Calculated properties

At the DFT-LDA level, Na₂CdGe in F4̄3m, No. 216 (lattice fixed to that of Na₂CdPb) shows a bulk modulus B of 20 GPa.
According to DFT-LDA, TaNbCo₄ in R3̄m, No. 166 (ferromagnetically ordered) has a N(E) within ~0.4 eV of EF of 1.485 states/eV per atom and a largest single-site spin moment (m_max) of 0.005 Bohr magnetons.
At the GGA-PBEsol level, half-Heusler MnCoSb shows a unit-cell parameter a of 5.861 Å, a calculated density of 7.776 g/cc and a mean nearest-neighbor separation of 2.538 Å. Experiment gives it a = 5.853 Å (C1_b half-Heusler, 298 K).
According to DFT-LDA, rock-salt NaCl in Fm-3m has a bulk modulus B of 32 GPa. Measurements on it find a bulk modulus of 24 GPa (NaCl structure, 298 K, adiabatic).
At the PBE+D3(BJ) level, a sheet of BiSb3Se2Te4 (-0.5% biaxial strain in its plane) shows a calculated band gap of 0.71 eV.
At the GGA-PBEsol level, NaAgLi₂H₈N₄ in C2, No. 5 (+3.6% strain applied along the [001] axis) shows a mean atomic volume of 9.7 Å3/atom.
At the GGA-PBE level, SnSi₃C₂Ge₂ in Cm, No. 8 (-1% equibiaxial strain in (010)) shows a unit-cell parameter a of 16.15 Å, a lattice parameter b of 3.067 Å, a cell parameter along the c axis of 5.251 Å, a calculated density of 4.785 g/cc, a mean nearest-neighbor separation of 2.079 Å and a minimum first-shell distance around Ge of 2.476 Å.
At the PET-OMat-S (machine-learned potential) level, InBiGe₂P₄ in I4̄, No. 82 shows a frequency of the lowest Γ-point optical mode (negative values denote imaginary frequencies) of 57.86 cm⁻¹.
At the PBE+U level, Li₂MnNb₂O₇ in I4/mmm, No. 139 shows a unit-cell parameter a of 3.968 Å and a cell parameter along the c axis of 18.37 Å.
At the GGA-PBEsol level, V₂Se₅ in I4/mmm, No. 139 (under an applied pressure of 1.5 GPa) shows a N(E) within ~0.2 eV of EF of 0.719 states/eV per atom.
According to r²SCAN+rVV10, Pb₂InTaO₆ in P4/mmm, No. 123 has a mean atomic volume of 13.7 Å3/atom.
At the GGA-PBEsol level, In₃P₂As in Cm, No. 8 (-2% equibiaxial strain in (001)) shows a calculated band gap of 0.20 eV.
At the DFT-LDA level, InGaAs₂ in R3̄m, No. 166 shows a N(E) within ~0.2 eV of EF of 0.554 states/eV per atom and an average Fermi velocity of 8.009 10⁵ m/s.
At the r²SCAN level, CoFe in P4/nmm, No. 129 shows a calculated band gap of 0.00 eV. Measurements on CoFe (phase not stated) find a band gap of 0 eV (metallic, no gap).
At the GGA-PBEsol level, GdNi₃B in Pm3̄m, No. 221 shows a ΔEf of -0.38 eV per atom.
According to r²SCAN, an ultrathin sheet of GeBiSbTe₄ (remark: doubtful) has an electron affinity of 4.03 eV.
According to HSE06@PBE, an ultrathin sheet of MoO₃ (under an in-plane biaxial strain of -1.2%) has an ionisation energy of 9.51 eV.
At the r²SCAN level, TlMnZrF₇ in Cmcm, No. 63 shows a calculated band gap on the k-point mesh, which may exceed the true gap (0 if below 0.1 eV) of 3.86 eV.
According to GGA-PBEsol, hexagonal Laves phase TaCr₂ has a unit-cell parameter a of 4.839 Å, a cell parameter along the c axis of 7.964 Å, a calculated density of 11.72 g/cc, a mean nearest-neighbor separation of 2.535 Å, a minimum first-shell distance around Cr of 2.372 Å and a longest Cr–neighbour distance in the first coordination sphere of 2.467 Å. In the lab, it shows a = 4.925, c = 8.062 Å (C14) and a density of 11.2 g/cm³ (C14).
At the GGA-PBE level, LiScCu₂O₄ in P4/mmm, No. 123 shows a N(E) within ~0.4 eV of EF of 0.202 states/eV per atom.
At the LDA (VWN) level, YNbSe₂Te₂ in P6̄m2, No. 187 (under an applied pressure of 4 GPa) shows a N(E) within ~0.2 eV of EF of 0.955 states/eV per atom.
At the RPBE level, Si₃N₄ in P31c, No. 159 (lattice fixed to that of Ge₃N₄) shows a mh* (harmonic average over directions) of 1.473 m₀.
According to PET-OMat-S (machine-learned potential), MgMnSeTe in Pmm2 (remark: not the ground state) has a Voigt–Reuss–Hill shear modulus of 12.41 GPa, a Young's modulus E in the Hill approximation of 33.82 GPa, a ν (Hill average) of 0.362, a longitudinal wave velocity of the polycrystalline aggregate of 3.783 km/s, a polycrystalline shear wave velocity of 1.757 km/s and a Debye temperature from elastic constants of 190.7 K.
At the PBE+D3(BJ) level, Se in P3₁21, No. 152 shows a Voigt–Reuss–Hill shear modulus of 18.99 GPa, a Young's modulus E in the Hill approximation of 46.34 GPa, a c11 of 35.72 GPa, a c12 of 9.33 GPa and a c13 of 26.81 GPa. Experimentally, it has a shear modulus of 9.2 GPa (trigonal, isotropic value for single-crystal data), a Young's modulus of 24 GPa, a C11 of 19.8 GPa (single crystal), a C12 of 7.1 GPa (hexagonal, single crystal, 300 K) and a C13 of 26.2 GPa (hexagonal, single crystal, 300 K).
According to GGA-PBE, Zn₂SeTe in P3m1, No. 156 (+3% strain applied along the [0001] axis) (remark: without LO-TO splitting) has a highest optical phonon frequency at Γ of 184 cm⁻¹.
At the EAM (force field) level, Fe₂Co₂PtNi in Amm2, No. 38 (-2% equibiaxial strain in (001)) shows a strain energy per atom of 4.415 meV/atom and an average in-plane stress (tensile positive) of -2.926 GPa.
At the GGA-PBE level, Sr₂ZrHfO₆ in P4/mmm, No. 123 shows a ΔEf of -3.32 eV per atom.
At the HSE level, AlB₂N₂Sb in Cm, No. 8 shows a calculated direct band gap of 1.836 eV.
At the PBE0@PBE level, SnSi₂O₆ in C2, No. 5 (+1.6% (001) biaxial strain, out-of-plane dimension fixed) shows a calculated band gap of 5.98 eV.
According to PET-OMAD-S+D3(BJ) (machine-learned potential), HfSiO₄ in I4₁md, No. 109 (under an applied pressure of 5 GPa) has a mean atomic volume of 9.8 Å3/atom. In the lab, HfSiO4 (I41/amd) at ambient pressure shows a volume of 10.73 Å³/atom (diffraction).
According to GGA-PBEsol, Pt₃Se₄Te₂ in C2/m, No. 12 (under an applied pressure of 1 GPa) (remark: doubtful) has a N(E) within ~0.2 eV of EF of 0.312 states/eV per atom.
According to MACE-MPA-0 (machine-learned potential), Ba₂LaTaS₆ in Fm3̄m, No. 225 (under an applied pressure of 4 GPa) has a mean atomic volume of 26.5 Å3/atom.